Simulation summary

Compound	Symmetry	Case	Theory	Remark	Result	measured
W$_{2}$Ge	Ibam	-	AM05	-	energy of formation 0.27 eV per atom	-
Y$_{2}$Al$_{3}$N$_{5}$	R$\bar{3}$m	-	LDA	-	calculated band gap 0.52 eV	-
ordered In$_{0.8}$Al$_{0.2}$P	R3m	-	GFN1-xTB (tight binding)	-	bulk modulus 68 GPa	-
Fe$_{2}$RhNi	P4/mmm	-0.75% uniaxial strain along [001]	GGA-PBE	-	volume 12.5 Å³ per atom	-
xenotime YPO4	I41/amd	+6.75% shear strain between [100] and [001]	LDA	without LO-TO splitting	top optical phonon 1068 cm⁻¹	unstrained YPO4 (I41/amd): highest zone-centre phonon 1058 cm⁻¹ (Raman)
Y$_{2}$MnFePb$_{2}$	P$\bar{4}$m2	-	PET-OMat-S (machine-learned potential)	without LO-TO splitting	top optical phonon 192 cm⁻¹	-
Si2CGe	R3m	-0.5% uniaxial strain along [0001]	GGA-PBE	-	lattice constant a 3.467 Å; lattice constant c 17.86 Å; density 3.773 g/cm³; mean distance to the nearest neighbour 2.048 Å; shortest distance from Si to its first shell of neighbours 1.915 Å; longest distance from Si to its first shell of neighbours 2.071 Å	-
Sn2BiNbO6	-	sheet, +0.8% biaxial strain in its plane	HSE	-	calculated smallest direct gap 3.846 eV	-
half-Heusler ScNiSb	-	-	CHGNet 0.3.0 (machine-learned potential)	-	shear modulus (Hill average) 7.45 GPa; Young's modulus (Hill average) 21.63 GPa; elastic constant C11 85.35 GPa; elastic constant C12 70.42 GPa; elastic constant C44 7.44 GPa; Poisson's ratio (Hill average) 0.452	-
Sr$_{2}$ZrSnO$_{6}$	P4/mmm	-	MACE-MPA-0 (machine-learned potential)	-	volume 14.3 Å³ per atom	-
ordered GaP$_{0.25}$As$_{0.25}$Sb$_{0.5}$	P3m1	on the lattice of In4PAsSb2	GGA-PBEsol	doubtful	elastic constant C44 22.89 GPa; Poisson's ratio (Hill average) 0.053; longitudinal speed of sound in a polycrystal 3.383 km/s; transverse speed of sound in a polycrystal 2.325 km/s; elastic Debye temperature 240.8 K	-
MgZrS$_{3}$	P1	-	AM05	-	calculated smallest direct gap 0.417 eV	-
ScBiFe$_{2}$O$_{6}$	C2/m	-	GGA-PBEsol	-	volume 10.4 Å³ per atom	-
HfNbCN	R3m	-	vdW-DF-cx	-	density of states within about 0.2 eV of the Fermi level 0.335 states/eV per atom; mean Fermi velocity 6.610 10⁵ m/s	-
ScGaO3	C2/m	-	RPBE	-	calculated band gap 3.45 eV	-
SnPt$_{2}$SSe$_{5}$	-	two-dimensional crystal, +1% uniaxial strain in its plane, at right angles to a shortest lattice vector	GGA-PBEsol	doubtful	electron affinity 4.58 eV	-
Sn4SSe2Te	Pm	on the lattice of Ge4SSe2Te	r²SCAN+rVV10	-	mean distance to the nearest neighbour 2.689 Å; mean distance from the Sn site to its first shell of neighbours 2.707 Å	-
Bi3SbSe6	-	sheet	PBE0@PBE	-	calculated smallest direct gap 2.127 eV	-
WCrO$_{6}$	Cmm2	-	GGA-PBE	-	calculated smallest direct gap 0.881 eV	-
CO$_{2}$	P3$_{2}$21	-	SevenNet-0+D3(BJ) (machine-learned potential)	-	volume 7.2 Å³ per atom	CO2 (Pa-3): volume 14.82 Å³/atom (150 K, diffraction)
ordered In$_{0.5}$Al$_{0.5}$P$_{0.5}$As$_{0.5}$	R3m	-	GGA-PBEsol	-	lowest optical phonon at the zone centre (negative if imaginary) 66.12 cm⁻¹	-
SnSi2	I4/mmm	-	GFN1-xTB (tight binding)	-	volume 16.7 Å³ per atom	-
C49 HfSi$_{2}$	Cmcm	-	GGA-PBEsol	-	density of states within about 0.2 eV of the Fermi level 0.250 states/eV per atom	-
1T-HfSe2	P-3m1	+1.5% biaxial strain in the (0001) plane	rev-vdW-DF2	-	volume 25.4 Å³ per atom	-